Simulation summary

## Fe3Se4 (space group C2/m), spins ferromagnetic
WC results
electronic density of states near the Fermi level (within about 0.4 eV): 0.874 states/eV per atom
spin polarization around the Fermi energy: -19.42 %
maximum site-projected spin moment: 1.125 μ_B
observed: Fe3Se4 (monoclinic Cr3S4 type, C2/m): ordered moment = 2.27 μB (powder, for Fe, 4.2 K, neutron diffraction)

## ordered Sc<sub>0.5</sub>In<sub>0.5</sub>N (space group P4/mmm, no. 123), +3% uniaxial strain along [001]
PBE+D3(BJ)-ATM results
frequency of the lowest Γ-point optical mode (negative values denote imaginary frequencies): 109.9 cm⁻¹

## ordered K<sub>0.5</sub>Li<sub>0.5</sub>TaO<sub>3</sub> (space group R3m, no. 160)
r²SCAN results
ΔE<sub>f</sub>: -2.5 eV/atom

## strontium metaniobate (space group P4/mmm, no. 123)
GGA-PBEsol results
remark: without LO-TO splitting
maximum zone-center phonon frequency (no LO-TO splitting): 854 cm⁻¹